Experiment gives Gd1 Si1 (Pnma) a = 7.973, b = 3.858, c = 5.753 Å (diffraction, on the paper's own axes). PBE+D3 predicts that orthorhombic Gd1 Si1 (Pnma) has a length of lattice vector a of 7.916 Å, a b-axis lattice constant of 3.816 Å and a c of 5.686 Å.
As measured, Ru2Ge3 (P-4c2) has a band gap of 0.34 eV (tetragonal (high-temperature), high-temperature phase, from resistivity, resistivity vs temperature). PBE0 predicts that high-temperature Ru₂Ge₃ has a theoretical bandgap energy of 1.41 eV.
r2SCANh gives lorandite (TlAsS₂) a length of lattice vector a of 6.221 Å, a b-axis lattice constant of 11.459 Å, a c of 12.623 Å and a β angle of 104.76 deg.
In experiments on La2O3 (Ia-3), the volume is 18.62 Å³/atom (diffraction). PBEsol predicts that cubic La2O3 (Ia-3) has a V/N of 17.9 Å³ per atom.
r2SCAN+D4 predicts that cubic spinel Ge₃N₄ has a V/N of 9.8 Å³ per atom.
When Mn3Al2Si3O12 (Ia-3d) is measured, the C44 is 95 GPa (295 K, Brillouin scattering). r2SCAN0 gives Mn3Al2Si3O12 (Ia-3d) an elastic modulus C33 of 329 GPa, an elastic modulus C44 of 100 GPa and an elastic modulus C66 of 100 GPa.
revPBE+D3 gives cubic antiperovskite MgNi₃C a V/N of 10.7 Å³ per atom.
In experiments on CdSnAs2 (I-42d), the transverse speed of sound is 2.06 km/s and the Debye temperature is 223 K (from elastic constants). MS2 predicts that chalcopyrite CdSnAs₂ (I-42d) has a longitudinal sound velocity of 3.88 km/s, a speed of sound (shear) of 2.06 km/s and a Debye temperature (ΘD) of 222 K.
revTPSS gives OsO2 (P42/mnm) a spin moment of osmium of 0.00 μ_B.
Experimentally, Se1 Zn1 (F-43m) has a volume of 22.76 Å³/atom (diffraction). revPBE+D3 predicts that Se1 Zn1 has a V/N of 22.3 Å³ per atom.
Experiment gives NaV2O5 (Pmmn) an optical gap of 0.9 eV (single crystal, 300 K, ellipsometry). r2SCAN+rVV10 predicts that α′-NaV₂O₅ has a theoretical bandgap energy of 0.89 eV.
LDA predicts that NbIr (P4/mmm) has a ΔHf of -0.54 eV/atom.